Calculated properties

| Crystal | Symmetry | Case | Functional | Remark | Result | expt. |
|---|---|---|---|---|---|---|
| orthorhombic MgY$_{2}$Ag | Ima2, orthorhombic | - | DFT (PBEsol) | - | average DOS within approximately ±0.4 eV of the Fermi level 0.926 states/eV per atom; energy per atom referenced to the P4mm atomic arrangement 21.51 meV per atom | - |
| rhombohedral HgInPS | R3m, rhombohedral | - | PET-OMat-S (machine-learned potential) | - | bulk modulus K 52 GPa | - |
| orthorhombic Hf$_{3}$WN$_{6}$ | Cmc2$_{1}$, orthorhombic | - | PET-OMAD-S (machine-learned potential) | - | Hill-averaged shear modulus G$_{H}$ 75.10 GPa; Hill Young's modulus E$_{H}$ 199.6 GPa; Poisson's ratio ν$_{H}$ in the Hill approximation 0.329; longitudinal sound speed in the polycrystalline material 5.134 km s⁻¹; aggregate shear-wave velocity V$_{S}$ 2.593 km s⁻¹; Θ$_{D}$ (elastic) 378.6 K | - |
| C4Te6 | P21/c | - | PBEsol0 | - | theoretical direct band gap 1.571 eV | - |
| orthorhombic InGa$_{3}$AsSb$_{3}$ | Amm2, orthorhombic | - | r²SCAN+D3(BJ) | - | median energy of optical transitions 3.352 eV | - |
| orthorhombic GdCoGe$_{3}$ | Pmn2$_{1}$, orthorhombic | - | DFT (PBEsol) | - | net spin moment 1.39 μ_B/atom | - |
| rhombohedral GeMoF$_{6}$ | R$\bar{3}$, rhombohedral | - | DFT (PBEsol) | without LO-TO splitting | highest Γ-point phonon frequency 582 cm⁻¹ | - |
| tetragonal Mn$_{3}$Si$_{4}$ | I4/mmm, tetragonal | moments aligned ferromagnetically | DFT-LDA | doubtful | maximum local spin moment 0.000 μB | - |
| tetragonal Ta$_{2}$Cr | I4/mmm, tetragonal | [110] axis strained uniaxially by -0.5% | HSEsol+SOC | - | average DOS within approximately ±0.2 eV of the Fermi level 0.730 states/eV per atom; average band velocity magnitude at E$_{F}$ 4.789 10⁵ m/s; energy relative to the unstrained structure 0.024 meV per atom; uniaxial stress (tension positive) -0.156 GPa | - |
| tetragonal TaCo$_{4}$Al$_{3}$ | P4/mmm, tetragonal | - | DFT (PBEsol) | - | average DOS within approximately ±0.2 eV of the Fermi level 0.434 states/eV per atom | - |
| orthorhombic Ta$_{2}$TiGe | Cmcm, orthorhombic | - | AM05 | doubtful: it includes the strain energy of another functional's geometry | formation energy from the elements -0.19 eV atom⁻¹ | - |
| rhombohedral Rh$_{2}$Pt$_{3}$Cu$_{2}$ | R3m, rhombohedral | at p = 16 GPa | DFT (PBEsol) | - | average DOS within approximately ±0.2 eV of the Fermi level 1.163 states/eV per atom | - |
| LiTaO3 | Cmcm | - | HSE06@PBE | - | theoretical band gap 5.57 eV | LiTaO3 (R3c): band gap = 4.71 eV (UV absorption edge) |
| VPt2Ge | I4/mmm | on the lattice of VNi2Ge | OFR2 | - | net spin moment 0.31 μ_B/atom | - |
| monoclinic K$_{2}$AcBiSe$_{4}$ | P2/m, monoclinic | - | r²SCAN-L | doubtful: it includes the strain energy of another functional's geometry | formation energy from the elements -1.45 eV atom⁻¹ | - |
| Ir2PtNi | P4/mmm | - | rVV10 | - | formation energy from the elements 0.08 eV atom⁻¹ | - |
| tetragonal La$_{8}$As$_{4}$Sb$_{3}$P | I4/mmm, tetragonal | [001] axis strained uniaxially by +3% | DFT (r2SCAN) | - | unit-cell edge length a 8.906 Å; lattice parameter c 13.03 Å; ρ$_{calc}$ 5.807 g/cm³; mean NN distance 3.126 Å; minimum first-shell distance around P 3.056 Å; longest P bond length in the first coordination shell 3.191 Å | - |
| tetragonal NpOSe | P4/nmm, tetragonal | [100] axis strained uniaxially by +1.6% | DFT (PBEsol) | doubtful | average DOS within approximately ±0.2 eV of the Fermi level 2.019 states/eV per atom; spin polarisation in the vicinity of the Fermi level 99.63 % | - |
| orthorhombic TiNiSi$_{3}$ | Cmmm, orthorhombic | - | AM05 | - | average DOS within approximately ±0.2 eV of the Fermi level 0.290 states/eV per atom | - |
| triclinic CoMn$_{2}$NbO$_{6}$ | P1, triclinic | - | CHGNet 0.3.0 (machine-learned potential) | - | bulk modulus K 102 GPa | - |
| monoclinic ZrTiSe$_{4}$ | P2/m, monoclinic | - | DFT (r2SCAN) | doubtful: the gap is so narrow that the bands may be crossed or inverted | theoretical direct band gap 0.241 eV | - |
| monoclinic PbGeAl$_{2}$F$_{10}$ | C2, monoclinic | - | HSE06+BSE | - | E$_{b}$^exc of the direct-exciton ground state 1.689 eV; E$_{opt}$ (first bright exciton) 4.533 eV; refractive index at λ = 589 nm from the Bethe–Salpeter equation 1.723 | - |
| PtSSe | P3m1 | at 1.5 GPa | rev-vdW-DF2 | - | average volume per atom 18.7 Å³ per atom | - |
| Nb3Cr2Mo3 | Immm | - | MACE-MPA-0 (machine-learned potential) | - | bulk modulus K 259 GPa | - |
| trigonal CaZn$_{7}$O$_{8}$ | P3m1, trigonal | - | rigid-ion Morse (force field) | - | average volume per atom 12.3 Å³ per atom | - |
| tetragonal SiSn | I$\bar{4}$, tetragonal | (001) plane strained biaxially by +1.6% | M05-2X | - | theoretical direct band gap 3.050 eV | - |
| BaNiO3 | Pm-3m | - | DFT (r2SCAN) | - | average volume per atom 12.0 Å³ per atom | BaNiO3 (P63mc): volume = 13.20 Å³/atom (diffraction) |
| rhombohedral LaFBr$_{2}$ | R3m, rhombohedral | - | r²SCAN+D3(BJ) | - | average volume per atom 26.8 Å³ per atom | - |
| C16H24B2P2 | P-1 | at 1 GPa | HISS | - | electron effective mass m* 2.07 m_0 | - |
| rhombohedral NaSn$_{2}$As$_{2}$ | R$\bar{3}$m, rhombohedral | +1.5% uniaxial deformation along [1$\bar{1}$00], cell otherwise fixed | DFT (PBEsol) | - | average DOS within approximately ±0.2 eV of the Fermi level 0.342 states/eV per atom; energy relative to the unstrained structure 1.357 meV per atom; uniaxial stress (tension positive) 1.113 GPa | - |
| orthorhombic In$_{4}$N$_{2}$AsSb | Pmm2, orthorhombic | - | DFT (PBEsol) | - | minimum optical phonon frequency ω$_{min}$ at the Γ point (imaginary modes negative) 42.59 cm⁻¹ | - |
| trigonal CsRbZn$_{2}$SbP | P$\bar{3}$m1, trigonal | - | SOGGA | - | theoretical band gap 0.00 eV | - |